Simulation summary

formula & symmetry & system & functional & remark & result & experiment \\
\hline
Cd2Hg2ZnS5 & Imm2 & - & r2SCAN & - & lowest optical phonon frequency at Γ (imaginary shown as negative) 17.26 cm^-1; direction-averaged lattice contribution to the thermal conductivity at 300 K 1.187 W/m-K; Tr(κ$_L$)/3 at 300 K with zero isotopic mass variance 1.204 W/m-K & - \\
Ag$_2$ZnSiS$_2$Te$_2$ & C2, no. 5 & - & r2SCAN+SOC & - & calculated smallest direct gap 1.080 eV & - \\
FeCo & Amm2, no. 38 & - & OFR2 & - & mean density of states in a window of roughly ±0.2 eV centred on E$_F$ 1.279 states/eV per atom; near-E$_F$ spin polarization -28.26 %; largest on-site spin moment 2.465 μB & FeCo (Pm-3m): ordered moment = 2.9 μB (for Fe) \\
WIrTiAl & F$\bar{4}$3m, no. 216 & with the lattice vectors of NbIrTiAl & r2SCAN & - & lowest optical phonon frequency at Γ (imaginary shown as negative) 103.6 cm^-1 & - \\
CsRb3K2As2 & P3m1 & +2% uniaxial strain along [0001], other dimensions held & rev-vdW-DF2 & - & mean density of states in a window of roughly ±0.2 eV centred on E$_F$ 0.712 states/eV per atom & - \\
GaAlN$_2$ & R3m, no. 160 & (10$\bar{1}$0) in-plane biaxial strain of +2% & RS-DDH+SOC & - & calculated smallest direct gap 3.872 eV & - \\
NbMo2Se2Te4 & P3m1 & -4.5% biaxial strain in the (0001) plane, other dimensions held & HISS+SOC & - & calculated VBM–CBM gap 0.00 eV & - \\
RuRhPt$_2$ & P4/mmm, no. 123 & - & rSCAN & doubtful: it includes the strain energy of another functional's geometry & formation energy 0.06 eV per atom & - \\
Al4GaInN6 & #156 & - & PBEsol & - & static k value 9.8 & - \\
AlGa$_2$P$_2$Sb & Cm, no. 8 & - & SOGGA & - & calculated VBM–CBM gap 0.69 eV & - \\
CuSn$_2$GaO$_4$ & C2/m, no. 12 & +2% [001] uniaxial strain & HSE06 & - & cell volume per atom 14.6 Å³/atom & - \\
Ni$_5$Sn & R32, no. 155 & - & PBEsol & - & mean density of states in a window of roughly ±0.2 eV centred on E$_F$ 1.327 states/eV per atom; G$_H$ 70.72 GPa; Hill Young's modulus E$_H$ 190.0 GPa; elastic stiffness c11 309.9 GPa; elastic stiffness c12 169.2 GPa; elastic stiffness c13 130.1 GPa & - \\
YZrSn & P4/nmm, no. 129 & with the lattice vectors of YZrBi & SevenNet-0 (machine-learned potential) & without LO-TO splitting & highest Γ-point phonon frequency 121 cm^-1 & - \\
NbMo$_4$Si & Amm2, no. 38 & - & PET-OMat-S (machine-learned potential) & - & lowest optical phonon frequency at Γ (imaginary shown as negative) 88.46 cm^-1 & - \\
CuSe$_2$ (copper diselenide) & Pnnm, no. 58 & - & r2SCAN & - & λ$_e$-ph 0.458; electron mean free path λ (300 K) 5.509 nm & - \\
Ga$_2$Te$_3$ (gallium(III) telluride) & Cc, no. 9 & - & PBEsol & - & formation energy -0.26 eV per atom & Ga2Te3 (α, F-43m): formation enthalpy = -239 kJ/mol \\
Ag2BeGeS4 & #82 & [110]–[001] shear strain: +2.25% & PBEsol & - & lowest optical phonon frequency at Γ (imaginary shown as negative) 35.50 cm^-1; relative permittivity ε$_r$ (electronic contribution, averaged over directions) 7.855; long-wavelength index of refraction (isotropic average) 2.803 & - \\
Sr$_5$Mg & P4/mmm, no. 123 & - & PET-OMat-S (machine-learned potential) & - & G$_H$ 7.68 GPa; Hill Young's modulus E$_H$ 19.28 GPa; elastic stiffness c11 24.73 GPa; elastic stiffness c12 4.23 GPa; elastic stiffness c13 10.48 GPa; elastic stiffness c33 18.15 GPa & - \\
Hf$_2$Si (dihafnium silicide) & I4/mcm, no. 140 & (001) in-plane biaxial strain of -1.2% & BEEF-vdW & - & mean density of states in a window of roughly ±0.2 eV centred on E$_F$ 0.436 states/eV per atom; strain energy per atom 5.529 meV per atom; direction-averaged in-plane stress σ$_{ip}$ (positive for tension) -3.858 GPa & - \\
Ir$_2$ZnAl & I4/mmm, no. 139 & - & PBEsol & - & mean density of states in a window of roughly ±0.4 eV centred on E$_F$ 0.325 states/eV per atom; highest phonon frequency at q = 0 for the cell used in the calculation 332.4 cm^-1 & - \\
SnCaN2 & #122 & - & SOGGA & doubtful & relative permittivity ε$_r$ (electronic contribution, averaged over directions) 6.521; long-wavelength index of refraction (isotropic average) 2.554 & - \\
Pb$_2$SeTe & Pmm2, no. 25 & +2.4% [010] uniaxial strain & r2SCAN & - & strain energy per atom 5.816 meV per atom; σ$_{uniaxial}$ (tensile > 0) 2.262 GPa & - \\
BaSn$_2$S$_3$ & I4/mmm, no. 139 & - & HSE06 & - & calculated smallest direct gap 0.794 eV; median energy of optical excitations 3.483 eV & - \\
BeTe & F-43m & - & HLE16 & - & calculated VBM–CBM gap 3.23 eV & band gap = 2.7 eV (zincblende) \\
Li$_3$Ag$_2$AuAt$_6$ & P31m, no. 157 & - & PBEsol & doubtful & relative permittivity ε$_r$ (electronic contribution, averaged over directions) 6.047; long-wavelength index of refraction (isotropic average) 2.459 & - \\
TaIr$_3$Al$_2$ & P4/mmm, no. 123 & - & PBEsol & - & bulk modulus K 267 GPa & - \\
MnAl (manganese aluminum) & Pm$\bar{3}$m, no. 221 & (111) in-plane biaxial strain of +1% & r2SCAN & - & calculated VBM–CBM gap 0.00 eV & - \\
Pd$_5$ZnP & P4/mmm, no. 123 & - & PBEsol & without LO-TO splitting & highest Γ-point phonon frequency 331 cm^-1 & - \\
ZrAgAl$_2$ & P4/mmm, no. 123 & with the lattice vectors of ZrCuAl$_2$ & HISS & - & mean density of states in a window of roughly ±0.2 eV centred on E$_F$ 0.278 states/eV per atom; average v$_F$ 7.769 10⁵ m/s & - \\
Ge$_2$Bi$_2$Te$_5$ & R3m, no. 160 & - & r2SCAN+rVV10 & without LO-TO splitting & highest Γ-point phonon frequency 183 cm^-1 & - \\
Mo$_3$Ni & Pm$\bar{3}$n, no. 223 & - & HISS & - & bulk modulus K 291 GPa & - \\
BaRh$_2$Ga & R$\bar{3}$m, no. 166 & - & HSE06 & - & lowest optical phonon frequency at Γ (imaginary shown as negative) 38.31 cm^-1 & - \\